Calculated properties

* VHfN2 (P-6m2, No. 187), on the lattice of HfNbN2: DFT (PBEsol) density of states N(E) averaged over approximately E_F ± 0.2 eV 0.470 states/eV per atom, mean magnitude of the group velocity on the Fermi surface 3.029 10⁵ m/s
* beta-Fe2PO5 (I41/amd, No. 141), +1.6% uniaxial strain along [001], other dimensions held: r2SCAN meta-GGA density of states N(E) averaged over approximately E_F ± 0.4 eV 0.134 states/eV per atom, maximum site-projected spin moment 3.903 μ_B, E_strain 1.679 meV/atom, applied uniaxial stress (σ > 0 for tension) 3.517 GPa; vs lab value: unstrained Fe2PO5 (Pnma): ordered moment 4.22 μB (for Fe, the larger of two iron sites, at 12.1 K)
* AlGa3TlSb5 (R3m, No. 160): PET-MAD-S 1.6+D3(BJ) (machine-learned potential) isotropic shear modulus μ (Hill approximation) 24.19 GPa, Hill-averaged Young's modulus 62.12 GPa, elastic constant C11 83.71 GPa, elastic constant C12 30.75 GPa, elastic constant C13 26.57 GPa, elastic constant C33 96.18 GPa
* Ti2SnBa3O9 (P4/mmm, No. 123), -0.8% uniaxial strain along [001]: DFT (PBE) mean ε_trans 0.213 %